Simulation summary

Formula & Symmetry & Case & Method & Remark & Volume [Å³ per atom] & observed \\
\hline
tetragonal LiAgB$_2$S$_4$ & I$\bar{4}$ & - & DFT-PBEsol & - & 15 & - \\
monoclinic ordered In₀.₂₅Ga₀.₂₅Al₀.₅P₀.₅Sb₀.₅ & P2, monoclinic & (001) in-plane biaxial strain of +2.4% & DFT-r2SCAN & - & 26 & - \\
trigonal NiAuPb$_2$ & P$\bar{3}$m1 & - & DFT-PBEsol & - & 21 & - \\
tetragonal PbGaAlS$_4$ & P4/nbm & - & r²SCAN+rVV10+SOC & - & 23 & - \\
cubic ordered Mg$_{0.75}$Hg$_{0.25}$Te & P$\bar{4}$3m & at p = 4 GPa & PBEsol+D3 & - & 31 & - \\
rhombohedral ScAu$_2$Ga$_4$ & R$\bar{3}$m & - & SevenNet-0 (machine-learned potential) & doubtful: it relaxed to a cell whose proportions differ from the given one's by over 8% & 18 & - \\
orthorhombic NbP$_2$ & Immm & - & DFT-r2SCAN & - & 16 & - \\
tetragonal CaCo$_2$Si$_2$ & I4/mmm & - & DFT-r2SCAN & - & 15 & - \\
orthorhombic BeCdZn$_3$Se$_5$ & Imm2 & - & DFT-r2SCAN & - & 23 & - \\
orthorhombic ordered HgS$_{0.25}$Te$_{0.75}$ & Amm2 & - & DFT-r2SCAN & doubtful: two programs disagree under PBEsol & 33 & - \\
triclinic Ta$_2$VRu$_3$Co$_3$Pt$_3$ & P$\bar{1}$ & - & DFT-r2SCAN & - & 14 & - \\
hexagonal Ti$_2$Se & P6$_3$/mmc & biaxial ε$_∥$ = -2.4%, (0001) plane & SevenNet-l3i5 (machine-learned potential) & - & 17 & unstrained Ti2Se (Pnnm): volume 16.46 Å³/atom (diffraction) \\
tetragonal CaTiCu$_2$ & P4/mmm & - & DFT-r2SCAN & - & 18 & - \\
cubic ScPdAs & F$\bar{4}$3m & - & DFT-r2SCAN & - & 19 & - \\
rhombohedral ordered Ga$_{0.5}$Al$_{0.5}$Sb & R3m & - & DFT-r2SCAN & - & 29 & - \\
monoclinic La$_2$AgZn$_3$ & Cm & - & DFT-PBEsol & - & 22 & - \\
tetragonal ordered Sn$_{0.5}$Si$_{0.5}$O$_2$ & I$\bar{4}$ & biaxial ε$_∥$ = +3%, (001) plane & DFT-HSE06 & - & 19 & - \\
orthorhombic CuAgO$_2$ & Pmna & - & rev-vdW-DF2+U & - & 12 & CuAgO2 (R-3m): volume 12.39 Å³/atom (diffraction) \\
hexagonal Zr$_2$ZnAgIn$_2$ & P$\bar{6}$m2 & - & DFT-r2SCAN & - & 20 & - \\
trigonal Sn$_2$WMoTe$_8$ & P3m1 & - & rVV10 & - & 29 & - \\
hexagonal TiCd$_2$ & P6/mmm & - & DFT-r2SCAN & - & 20 & - \\
tetragonal Ru$_2$ZrGe & P4/mmm & - & TM & - & 15 & - \\
Mg2YAs2 & P-3m1 & - & DFT-r2SCAN & - & 22 & - \\
monoclinic NaC$_2$S$_2$ & C2/m & - & DFT-r2SCAN & - & 22 & - \\
Ca2RhCuGa & Imm2 & at 1.5 GPa & PET-OMat-S (machine-learned potential) & - & 20 & - \\
hexagonal SrNiCuSi & P6$_3$mc & - & PET-OMat-S (machine-learned potential) & - & 19 & - \\
tetragonal ordered Cd$_{0.5}$Zn$_{0.5}$Au & P4/mmm & - & DFT-HSE06 & - & 18 & - \\
monoclinic Hf$_2$HgI$_2$Br$_2$ & C2/m & - & HISS & - & 34 & - \\
triclinic ordered InTe$_{0.5}$S$_{0.5}$ & P1 & - & SevenNet-l3i5+D3(BJ) (machine-learned potential) & - & 29 & - \\
tetragonal AlPd$_2$ & I4/mmm & - & HISS & - & 14 & - \\
orthorhombic KCO$_2$H & Cmcm & - & DFT-PBEsol & - & 14 & - \\
hexagonal Hf$_2$Si & P6$_3$/mmc & - & DFT-PBEsol & - & 18 & - \\